{"formula": "Bi2Sb4Te9", "sg": "P-3m1", "case": "-4.5% biaxial strain in the (0001) plane, other dimensions held", "xc": "PET-MAD-S 1.6+D3(BJ) (machine-learned potential)", "energy relative to the unstrained structure [meV/atom]": 37.03, "average in-plane normal stress (+ tensile, − compressive) [GPa]": -4.380}
{"formula": "t-Se", "case": "uniaxially strained by +2% along [11-20], zero transverse strain", "xc": "r2SCAN+D3(BJ)", "electron effective mass [m0]": 0.23}
{"formula": "WSSe", "sg": "#164", "case": "+3% [1-100]/[11-20] shear strain", "measured": "WSSe (Janus 2H-type monolayer, P3m1): highest zone-centre phonon = 423 cm⁻¹ (monolayer, 10 K, Raman)", "xc": "PBE+D3(BJ)", "remark": "without LO-TO splitting", "highest Γ-point phonon frequency [cm⁻¹]": 421}
{"formula": "ordered AgGaS0.5Se1.5", "sg": "#156", "xc": "PBE+D3(BJ)", "crystallographic density Dx [g/cm3]": 5.480, "avg. NN distance rNN [angstrom]": 2.496, "length of lattice vector a [angstrom]": 3.967, "c [angstrom]": 13.88, "average distance from the Ag site to its 4 nearest neighbors [angstrom]": 2.464}
{"formula": "RbPb2AsBr2", "sg": "#187", "xc": "PBEsol", "volume [Å³/atom]": 32.5}
{"formula": "SnIn2Se4", "case": "isolated sheet", "xc": "HSE06", "calculated VBM–CBM gap [eV]": 0.00}
{"formula": "ZnB2ZrO6", "sg": "#148", "xc": "PBE", "formation energy [eV atom⁻¹]": -2.51}
{"formula": "CaCl2-type CaBr2", "sg": "#58", "case": "under biaxial strain of +2.4% in the (100) plane", "xc": "r2SCAN", "electron effective mass [m0]": 0.80}
{"formula": "Zn3S2Se", "sg": "#44", "case": "under biaxial strain of -1% in the (010) plane", "xc": "MACE-MPA-0 (machine-learned potential)", "energy relative to the unstrained structure [meV/atom]": 1.683, "average in-plane normal stress (+ tensile, − compressive) [GPa]": -1.272}
{"formula": "wurtzite ZnSe", "case": "under biaxial strain of +0.75% in the (0001) plane", "xc": "PBE+D3(BJ)", "energy relative to the unstrained structure [meV/atom]": 0.980, "average in-plane normal stress (+ tensile, − compressive) [GPa]": 0.939}
{"formula": "GeSi2O6", "sg": "#21", "case": "uniaxial strain ε = +1% along [001]", "xc": "PBE", "volume [Å³/atom]": 15.1}
{"formula": "ScBi4Mn3O12", "sg": "#5", "xc": "PBE+U", "magnetization M [μB/atom]": 0.60}
{"formula": "Al2S2Te", "sg": "#109", "xc": "SevenNet-0 (machine-learned potential)", "arithmetic mean of the Voigt and Reuss shear moduli [GPa]": 14.78, "Hill Young's modulus EH [GPa]": 35.57, "elastic stiffness coefficient c11 [GPa]": 45.90, "elastic stiffness coefficient c12 [GPa]": 7.43, "elastic stiffness coefficient c13 [GPa]": 10.01, "elastic stiffness coefficient c33 [GPa]": 34.09}
{"formula": "ScIn2AlO6", "sg": "R3", "xc": "PBEsol", "hole eff. mass (directional harmonic avg.) [m0]": 1.544, "arithmetic mean of the Voigt and Reuss shear moduli [GPa]": 77.14, "Hill Young's modulus EH [GPa]": 203.1, "elastic stiffness coefficient c11 [GPa]": 321.1, "elastic stiffness coefficient c12 [GPa]": 164.4}
{"formula": "Na3NbO8", "sg": "#121", "case": "under biaxial strain of -2% in the (001) plane", "xc": "PET-OMAD-S (machine-learned potential)", "energy relative to the unstrained structure [meV/atom]": 4.411, "average in-plane normal stress (+ tensile, − compressive) [GPa]": -2.984}
{"formula": "scheelite-type PbWO4", "sg": "I41/a", "case": "at 6 GPa", "xc": "PBE", "hole eff. mass (directional harmonic avg.) [m0]": 1.371}
{"formula": "TiN", "case": "under biaxial strain of +1.5% in the (001) plane", "measured": "unstrained TiN (Fm-3m): volume = 9.49 Å³/atom (diffraction)", "xc": "GFN1-xTB (tight binding)", "volume [Å³/atom]": 9.3}
{"formula": "ZnSnN2", "sg": "#29", "xc": "PBEsol", "remark": "doubtful: it includes the strain energy of another functional's geometry", "energy per atom referenced to the Pna21 atomic arrangement [meV/atom]": 74.09}
{"formula": "Co2AgPd", "sg": "#10", "case": "uniaxially strained by +1% along [001], zero transverse strain", "xc": "PBEsol", "magnetization M [μB/atom]": 0.94}
{"formula": "RbLiMgF4", "sg": "#123", "case": "under an applied pressure of 2 GPa", "xc": "LDA", "electron effective mass [m0]": 0.56}
{"formula": "IrCuAl", "sg": "#47", "xc": "r2SCAN", "mean density of states in a window of roughly ±0.2 eV centred on EF [states/eV per atom]": 0.650}
{"formula": "TiVO3", "sg": "R-3", "xc": "PBE", "remark": "not the ground state", "crystallographic density Dx [g/cm3]": 4.732, "avg. NN distance rNN [angstrom]": 1.987, "length of lattice vector a [angstrom]": 5.040, "c [angstrom]": 14.05, "average distance from the V site to its 6 nearest neighbors [angstrom]": 2.040}
{"formula": "ordered Ge0.25Si0.75", "sg": "#42", "case": "under biaxial strain of -1% in the (100) plane", "xc": "PBE", "remark": "doubtful: the gap is so narrow that the bands may be crossed or inverted", "calculated Eg^dir [eV]": 0.193}
{"formula": "MgZn3O4", "sg": "P3m1", "case": "+1.6% uniaxial strain along [1-100]", "measured": "MgZn3O4 (alloy, P63mc): band gap = 3.83 eV (film, optical absorption)", "xc": "HSE06@PBE", "calculated VBM–CBM gap [eV]": 3.05}
{"formula": "RbCaBr2I", "sg": "Pmma", "case": "+1.2% uniaxial strain along [001]", "xc": "HSE06@PBE", "calculated Eg^dir [eV]": 4.359}
{"formula": "Lu2Y", "sg": "#166", "xc": "PBEsol", "length of lattice vector a [angstrom]": 3.463, "c [angstrom]": 24.82, "crystallographic density Dx [g/cm3]": 8.481, "avg. NN distance rNN [angstrom]": 3.382}
{"formula": "Zn4AlVO8", "sg": "#10", "case": "uniaxial strain ε = +2.4% along [001]", "xc": "MACE-MPA-0 (machine-learned potential)", "energy relative to the unstrained structure [meV/atom]": 3.375, "longitudinal stress in uniaxial tension (+) or compression (−) [GPa]": 4.261}
{"formula": "ordered W0.75Mo0.25O3", "sg": "#25", "case": "uniaxial strain ε = -3% along [010]", "xc": "PBEsol", "length of lattice vector a [angstrom]": 5.383, "unit-cell parameter b [angstrom]": 10.29, "c [angstrom]": 3.984, "crystallographic density Dx [g/cm3]": 6.320, "avg. NN distance rNN [angstrom]": 1.811, "smallest first-neighbour distance of oxygen [angstrom]": 1.711}
{"formula": "Sn3PbS2Se2", "case": "sheet, +0.75% biaxial strain in its plane", "xc": "PBEsol", "energy relative to the unstrained structure [meV/atom]": 0.887, "average in-plane stress (tensile positive) [N/m]": 0.446}
{"formula": "InAl2N3", "sg": "#156", "case": "uniaxial strain ε = +1% along [11-20]", "xc": "PBE", "length of lattice vector a [angstrom]": 3.254, "c [angstrom]": 8.072, "crystallographic density Dx [g/cm3]": 4.699, "avg. NN distance rNN [angstrom]": 1.935, "smallest first-neighbour distance of aluminum [angstrom]": 1.870, "d_max from Al to its first coordination shell [angstrom]": 1.981}
{"formula": "PbCdSe2", "sg": "R-3m", "xc": "SevenNet-0 (machine-learned potential)", "bulk elastic modulus [GPa]": 54}
{"formula": "ordered TiSe0.5S0.5", "sg": "#25", "case": "under biaxial strain of +1.2% in the (010) plane", "xc": "PBEsol", "remark": "doubtful", "mean density of states in a window of roughly ±0.2 eV centred on EF [states/eV per atom]": 0.193}